We ran PET-MAD-S 1.6 (machine-learned potential) on Bi substituting for Sn in Nb4SnC2P in P-6m2 (1 in 4) and found that its substitution energy is 0.76 eV. When TiNb2Sb in P42/mmc is calculated with r²SCAN, the density of states within about 0.4 eV of the Fermi level is 1.014 states/eV per atom. When the (010) surface of HgZnSSe in Pm (14.1 Å film) is calculated with r²SCAN, the surface energy is 0.24 J/m2. We ran HISS on a neutral missing Pd atom in TaRuPtPd in Pmmm (32-atom simulation cell) and found that its density of states within about 0.4 eV of the Fermi level is 0.417 states/eV per atom. We ran HSE06 on a S-on-O substitution (site 1 of 2) in ScGe2TaO8 in I-4m2 (substitution level 1/32) and found that its theoretical widest gap near the Fermi level is 4.354 eV and its theoretical gap between filled and empty levels is 4.354 eV. We ran r²SCAN on Fe5PtPd3Ni in P4mm and found that its density of states within about 0.2 eV of the Fermi level is 0.647 states/eV per atom, its spin polarisation near the Fermi level is -59.24 % and its largest spin moment on one atom is 3.256 μB. We ran HSE06 on a (11-20)-oriented surface of VCo2Si3 in R3m (7.5 Å thick) and found that its theoretical band gap is 0.00 eV. We ran HSE06 on a (001)-oriented surface of Hf3N4 in C2/m (5.4 Å thick) and found that its theoretical band gap is 2.80 eV. When bulk Hf3N4 (I-43d) is measured, the band gap is 1.8 eV (at an unstated temperature, by x-ray absorption and emission). When Y3Ge4 in Cmcm is calculated with r²SCAN, the formation energy is -0.89 eV/atom. When V substituting for Hf (site 5 of 5) in Hf5Se7Te3 in P3m1 (1 in 15) is calculated with rVV10, the density of states within about 0.4 eV of the Fermi level is 0.254 states/eV per atom, the spin polarisation near the Fermi level is 24.57 %, the net spin moment of the cell is 1.528 μB and the largest spin moment on one atom is 1.637 μB. When Ba4Ag4ZnCoO4Se4 in Cmmm is calculated with r²SCAN, the largest spin moment on one atom is 2.534 μB. We ran r²SCAN on a (001)-oriented surface of θ-CuGa2 (17.3 Å thick) and found that its work function is 4.80 eV. When a (100)-oriented surface of AlBiO4 in Cmmm (6.5 Å thick) is calculated with r²SCAN+D3(BJ)-ATM, the surface energy is 1.67 J/m2. When Ni substituting for Si in Si2CN4 in Pc (1 in 8) is calculated with B1WC (remark: doubtful: the moment doesn't fit the electron count, so bands are partly filled on this k-mesh), the theoretical widest gap near the Fermi level is 3.065 eV, the theoretical gap between filled and empty levels is 0.000 eV, the net spin moment of the cell is 3.249 μB and the largest spin moment on one atom is 1.774 μB. We ran GGA-PBEsol on a neutral As-on-P antisite in In2BPAs2 in Imm2 (30-atom cell, from the pure elements) and found that its formation energy is 0.07 eV. When a (100)-oriented surface of Cd3Zn2S2Te3 in Imm2 (8.6 Å thick) is calculated with r²SCAN, the theoretical smallest direct gap is 1.550 eV. When Sr4Al2Ge2BiAs in Pm is calculated with GGA-PBEsol, the density of states within about 0.4 eV of the Fermi level is 0.246 states/eV per atom. When MgZnHfO4 in Cm is calculated with WC, the formation energy is -2.73 eV/atom. We ran r²SCAN on a neutral missing Co atom (site 2 of 4) in Zr3Co8Ni in Cm (relative to the pure elements, supercell of 36 atoms) and found that its formation energy is 2.01 eV. We ran GGA-PBEsol on a Pd-on-Rh substitution in LiZrRhSn in F-43m (substitution level 1/8) and found that its substitution energy is 1.12 eV. We ran r²SCAN on a Pt-on-Ag substitution in MgY2Ag in Fm-3m (substitution level 1/8) and found that its substitution energy is -1.95 eV. We ran GGA-PBEsol on URuSn in P-62m and found that its formation energy is -0.18 eV/atom. We ran BEEF-vdW on Mo substituting for Ta in Ta6GaSb in Pm-3 (1 in 24) and found that its density of states within about 0.4 eV of the Fermi level is 0.950 states/eV per atom. We ran GGA-PBEsol on a neutral Y vacancy (next to 4 Cu and 4 Pd) in Y3PdCu2 in P4/mmm (24-atom cell) and found that its density of states within about 0.4 eV of the Fermi level is 0.728 states/eV per atom.